First-principles data

Ca<sub>2</sub>TiPbO<sub>6</sub> (#38) was studied in r²SCAN, where its E<sub>form</sub> equals -2.56 eV atom⁻¹.
Cr3Si-type Mo<sub>3</sub>Al (+1.2% (001) biaxial strain) was studied in PET-OMAD-S (machine-learned potential), where its strain energy equals 6.541 meV/atom and its ⟨σ<sub>∥</sub>⟩ (tension positive) equals 5.741 GPa.
In<sub>2</sub>Ga<sub>6</sub>Se<sub>5</sub>S<sub>3</sub> (#156) (-2.25% (0001) biaxial strain) was studied in PET-OMat-S+D3(BJ) (machine-learned potential), where its strain energy equals 8.774 meV/atom and its ⟨σ<sub>∥</sub>⟩ (tension positive) equals -2.648 GPa.
cubic barium zirconium oxide (#221) (-0.8% strain applied along the [110] axis) was studied in GGA-PBEsol, where its cell volume per atom equals 14.7 Å^3/atom. As measured, unstrained BaZrO3 (Pm-3m) has a volume of 14.73 Å³/atom (diffraction).
antifluorite sodium monosulfide was studied in LDA, where its cell volume per atom equals 21.8 Å^3/atom. In the lab, Na2S (Fm-3m) shows a volume of 23.39 Å³/atom (diffraction).
A sheet of NbWTe4 (+3% uniaxial strain in its plane, at right angles to a shortest lattice vector) was studied in GGA-PBEsol, where its cell parameter a equals 3.489 Å, its b lattice parameter equals 6.295 Å, its average nearest-neighbor distance equals 2.734 Å, its thickness between the outermost atoms equals 3.809 Å, its shortest W nearest-neighbour distance equals 2.725 Å and its maximum first-shell W–neighbour separation r<sub>max</sub> equals 2.732 Å.
TaNbAs<sub>2</sub> (#44) was studied in GGA-PBEsol, where its G<sub>VRH</sub> equals 96.16 GPa, its E<sub>VRH</sub> equals 245.7 GPa, its polycrystalline Poisson's ratio ν (Hill average) equals 0.278, its polycrystalline P-wave velocity equals 5.515 km/s, its polycrystalline transverse sound velocity equals 3.060 km/s and its elastic Debye temperature θ<sub>D</sub> equals 393.7 K.
AlCoTeSe (P3m1) was studied in PET-OMat-S (machine-learned potential), where its lowest Γ-point phonon frequency excluding acoustic modes (imaginary reported as negative) equals 73.59 cm⁻¹.
Within r²SCAN, Ti<sub>3</sub>Hg (#221) is found to have a density of states at the Fermi level of 1.129 states/eV per atom.
Within GGA-PBEsol, BaNi<sub>2</sub>GeAs (#12) (+1% strain applied along the [010] axis) is found to have a cell parameter a of 11.95 Å, a b lattice parameter of 4.189 Å, a c of 8.485 Å, a crystallographic density D<sub>x</sub> of 6.801 g/cm3, an average nearest-neighbor distance of 2.510 Å and a shortest Ba nearest-neighbour distance of 3.259 Å.
rock-salt indium mononitride (#225) (input structure: Cmcm, No. 63) was studied in PBE+D3, where its DOS near E<sub>F</sub> (about ±0.4 eV) equals 0.042 states/eV per atom.
ScLaBiFeO<sub>6</sub> (#146) (+0.8% (0001) biaxial strain) was studied in mBJ, where its net magnetization equals 0.50 μ_B/atom.
Within GLLB-SC, PbCdS2O6 (Pm) (+3% uniaxial strain along [001], other dimensions held) is found to have a calculated direct band gap of 4.942 eV.
Ga3Al3P2As4 (P3m1) was studied in optB88-vdW, where its directionally averaged hole effective mass (harmonic mean) equals 0.199 m_e.
MgSnO2 (P3m1) (on the lattice of MgZnO2) was studied in PET-OMat-S (machine-learned potential), where its lowest Γ-point phonon frequency excluding acoustic modes (imaginary reported as negative) equals 94.66 cm⁻¹.
cubic scandium(III) nitride was studied in rev-vdW-DF2, where its calculated E<sub>gap</sub> equals 0.00 eV. Experiment gives ScN (Fm-3m) a band gap of 0.9 eV.
Within WC, Ni<sub>9</sub>Al<sub>3</sub>C (#123) (+2.4% (001) biaxial strain) (remark: doubtful: the average over energy may be far from the value at the Fermi level itself, and can even change the other way) is found to have a DOS near E<sub>F</sub> (about ±0.4 eV) of 0.643 states/eV per atom.
MgZnO2 (P3m1) (+1.5% biaxial strain in the (0001) plane) was studied in LDA, where its cell volume per atom equals 11.6 Å^3/atom.
Within GFN1-xTB (tight binding), Ge3Si5 (Pmm2) (+3% biaxial strain in the (001) plane) is found to have a cell volume per atom of 23.5 Å^3/atom.
Pb<sub>2</sub>ZrHfO<sub>6</sub> (#99) was studied in SevenNet-l3i5 (machine-learned potential), where its lowest Γ-point phonon frequency excluding acoustic modes (imaginary reported as negative) equals -48.34 cm⁻¹.
Within rVV10, calcium disilicide (#225) is found to have a cell volume per atom of 24.8 Å^3/atom. In the lab, CaSi2 (P-3m1) shows a volume of 22.25 Å³/atom (diffraction).
Within PBEsol+D3(BJ), germanium(IV) oxide (#119) is found to have a cell volume per atom of 16.5 Å^3/atom. Experiment gives GeO2 (P42/mnm) a volume of 9.22 Å³/atom (diffraction).
CuAu-ordered InGaSb<sub>2</sub> (+2% (001) biaxial strain) was studied in RPBE, where its strain energy equals 4.294 meV/atom and its ⟨σ<sub>∥</sub>⟩ (tension positive) equals 1.101 GPa.
Within SevenNet-l3i5 (machine-learned potential), WCo2Si (Fm-3m) is found to have a cell volume per atom of 12.2 Å^3/atom.